[PBE+D3] In₂SeS [P6̄m2] (remark: without LO-TO splitting): top zone-centre optical mode = 270 cm-1
[PBEsol] LaPt₃B [P6/mmm], ε_biax = +1.6% in the (0001) plane, all other strains zero: density of states within about 0.2 eV of the Fermi energy = 0.510 states/eV per atom, energy relative to the unstrained structure = 11.16 meV per atom, average in-plane stress (tensile positive) = 6.596 GPa
[PBEsol] CuFe₅Se₆ [P3̄m1], -2% [112̄0] uniaxial strain: net spin moment = 0.58 μB per atom
[PBE] Cd₆TeS₃Se₂ [Cm], -1% isotropic strain within the (001) plane: mean atomic volume = 28.6 Å^3/atom
[PBE] InGaPSb [R3m] (remark: doubtful: it includes the strain energy of another functional's geometry): ΔE_f = -0.21 eV per atom
[PBE+D3(BJ)] Mo₄Te₃S₅ [Cm], ε_biax = -1.5% in the (100) plane, all other strains zero: electron effective mass = 0.54 m_e
[r2SCAN] CuInS₂ [P3m1], lattice parameters set to CuInSe₂ values: calculated band-gap energy = 0.00 eV [measured: unstrained CuInS2 (chalcopyrite, I-42d): band gap 1.5 eV (298 K)]
[r2SCAN] L10 NiFe, under 10 GPa pressure: net spin moment = 1.77 μB per atom [measured: Fe0.5Ni0.5 (alloy, Fm-3m) at ambient pressure: saturation moment per atom 1.56 μB (single crystal, 300 K, disordered, volume magnetization)]
[PBEsol] Hg₃AsSe₄I, sheet, in-plane ε_xx = ε_yy = +1% (remark: doubtful): valence band maximum below the vacuum level = 5.75 eV
[PW91] AuNi2Sn [Amm2]: density of states within about 0.2 eV of the Fermi energy = 0.734 states/eV per atom
[PBEsol] layered Li2MnO3 [C2/m], -1.5% uniaxial strain along [100] (remark: not the ground state): mean atomic volume = 8.0 Å^3/atom [measured: unstrained Li2MnO3 (C2/m): volume 8.24 Å³/atom (diffraction)]
[rev-vdW-DF2] Ti₂NbVO₈ [Cmm2], +3.6% [010] uniaxial strain: maximum site-projected spin moment = 1.537 μ_B
[PET-OMAD-S (machine-learned potential)] CsPbClI₂ [Pmmm]: ΔE_f = -1.25 eV per atom
[PBE] ilmenite-type MnSnO₃, +3% isotropic strain within the (0001) plane: mean atomic volume = 12.8 Å^3/atom [measured: unstrained MnSnO3 (R-3): volume 12.02 Å³/atom (diffraction)]
[PBEsol] FeNi₂O₄ [Fd3̄m], ε_biax = +1.6% in the (001) plane, all other strains zero (remark: doubtful): density of states within about 0.4 eV of the Fermi energy = 0.858 states/eV per atom
[PBEsol] LiYSi₂O₆ [P4/mmm], under 4 GPa pressure: mean atomic volume = 8.8 Å^3/atom